{"compound": "Ga2AlBN4", "space_group": "Pm", "method": "PBE+D3", "theoretical minimum direct band gap [eV]": 2.949}
{"compound": "SnGa4Se7", "space_group": "Pc", "system": "[001] axis strained uniaxially by -1%", "method": "GGA-PBEsol", "theoretical minimum direct band gap [eV]": 1.696, "lab value": "unstrained SnGa4Se7 (Pc): band gap = 2.55 eV"}
{"compound": "Li2Mg3F8", "space_group": "R-3m", "system": "in the unit cell of Li2Mn3F8", "method": "rev-vdW-DF2", "theoretical minimum direct band gap [eV]": 6.386}
{"compound": "HfZrO4", "space_group": "P-4m2", "system": "+1% uniaxial strain along [001]", "method": "HSE06@PBE", "theoretical minimum direct band gap [eV]": 6.368}
{"compound": "lithium bismuthate", "space_group": "R-3c", "method": "GGA-PBE", "theoretical minimum direct band gap [eV]": 0.853, "lab value": "LiBiO3 (Pccn): optical gap = 1.8 eV (diffuse reflectance)"}
{"compound": "ordered SiAs0.5P0.5", "system": "free-standing 2D crystal, biaxial strain ε_∥ = +1%", "method": "HSE", "theoretical minimum direct band gap [eV]": 2.500}
{"compound": "YAl7N8", "space_group": "P4/mmm", "system": "under 4.5 GPa pressure", "method": "HSE06@PBE", "remark": "doubtful: the step to a band edge, which was taken from another method's bands, may not hold here", "theoretical minimum direct band gap [eV]": 1.594}
{"compound": "scandium niobate", "space_group": "Cmmm", "system": "under biaxial strain of +2.4% in the (010) plane", "method": "r²SCAN", "theoretical minimum direct band gap [eV]": 2.540, "lab value": "ScNbO4 (P2/c): optical gap = 4.8 eV (from a fit with excitons, not a Tauc plot, at room temperature, by diffuse reflectance, on a powder)"}
{"compound": "ordered AlP0.5As0.5", "space_group": "R3m", "system": "+1.5% axial strain along [11-20] at fixed cross-section", "method": "HSE06@PBE", "theoretical minimum direct band gap [eV]": 2.726}
{"compound": "ordered Mg0.75Cd0.25O", "space_group": "Pm-3m", "system": "under biaxial strain of -1% in the (111) plane", "method": "AM05", "theoretical minimum direct band gap [eV]": 3.124}
{"compound": "SnSi3C2Ge2", "space_group": "Cm", "method": "LAK", "theoretical minimum direct band gap [eV]": 0.517}
{"compound": "Ga2InP2As", "space_group": "Imm2", "method": "PBE0@PBE", "theoretical minimum direct band gap [eV]": 2.170}